{"formula": "Nb7WCN5", "sg": "Amm2", "xc": "SevenNet-l3i5 (machine-learned potential)", "remark": "without LO-TO splitting", "highest zone-center phonon [cm⁻¹]": 572}
{"formula": "orthorhombic CuInPCl", "sg": "I212121", "case": "+1% biaxial strain in the (001) plane", "xc": "DFT-PBEsol", "lattice constant a [Å]": 5.738, "lattice constant b [Å]": 6.002, "lattice constant c [Å]": 10.57, "density [g/cm³]": 4.467, "mean distance to the nearest neighbour [Å]": 2.345, "shortest distance from P to its first shell of neighbours [Å]": 2.207}
{"formula": "tetragonal Ni3IrGe2Si2", "sg": "I4mm", "xc": "DFT-PBE", "volume [Å³ per atom]": 13.1}
{"formula": "trigonal Ti3CN2", "sg": "P-3m1", "xc": "DFT-PBEsol", "density of states within about 0.2 eV of the Fermi level [states/eV per atom]": 0.371}
{"formula": "tetragonal NaMnBi", "sg": "P4/nmm", "xc": "DFT-PBE", "largest spin moment on one atom [μB]": 3.714, "measured": "ordered moment = 4.5 μB (powder, for Mn, 16 K, neutron diffraction)"}
{"formula": "trigonal ordered CuIn0.5Al0.5O2", "sg": "P-3m1", "case": "-2% biaxial strain in the (10-10) plane", "xc": "PET-OMAD-S+D3(BJ) (machine-learned potential)", "remark": "without LO-TO splitting", "highest zone-center phonon [cm⁻¹]": 806}
{"formula": "Sr2MgReO6", "sg": "Fm-3m", "xc": "SCAN", "remark": "doubtful: the smearing may have much effect on the result", "density of states within about 0.2 eV of the Fermi level [states/eV per atom]": 0.492, "largest spin moment on one atom [μB]": 0.000}
{"formula": "4H-SnS2", "xc": "DFT (LDA)", "shear modulus (Hill average) [GPa]": 27.83, "Young's modulus (Hill average) [GPa]": 69.06, "elastic constant C11 [GPa]": 138.6, "elastic constant C12 [GPa]": 38.24, "elastic constant C13 [GPa]": 20.89}
{"formula": "rhombohedral TiSiC2", "sg": "R3m", "xc": "r2SCAN+D3(BJ)-ATM", "volume [Å³ per atom]": 11.6}
{"formula": "trigonal NiPtCu", "sg": "P3m1", "xc": "revPBE", "density of states within about 0.2 eV of the Fermi level [states/eV per atom]": 1.159, "mean Fermi velocity [10⁵ m/s]": 3.195, "spin polarisation near the Fermi level [%]": -62.92, "largest spin moment on one atom [μB]": 0.553}
{"formula": "YScAlN3", "sg": "Cm", "xc": "PET-OMAD-S (machine-learned potential)", "lowest optical phonon at the zone centre (negative if imaginary) [cm⁻¹]": 101.1}
{"formula": "orthorhombic Zr2CO", "sg": "Imma", "xc": "DFT (LDA)", "volume [Å³ per atom]": 12.0}
{"formula": "trigonal In2GaAs3", "sg": "P3m1", "xc": "DFT-PBEsol", "density [g/cm³]": 5.504, "mean distance to the nearest neighbour [Å]": 2.541, "lattice constant a [Å]": 4.204, "lattice constant c [Å]": 10.33, "mean distance from the As site to its 4 nearest neighbours [Å]": 2.578}
{"formula": "tetragonal SnCuO2", "sg": "P4mm", "xc": "PBE+D3(BJ)", "lowest optical phonon at the zone centre (negative if imaginary) [cm⁻¹]": 148.1}
{"formula": "delta-H3AlO3", "case": "-1% biaxial strain in the (001) plane", "xc": "DFT (LDA)", "remark": "doubtful", "hole mass (harmonic mean over directions) [m_e]": 2.222}
{"formula": "Ca2ZrTiO6", "sg": "Pmm2", "xc": "DFT-HSE06", "calculated band gap [eV]": 4.68}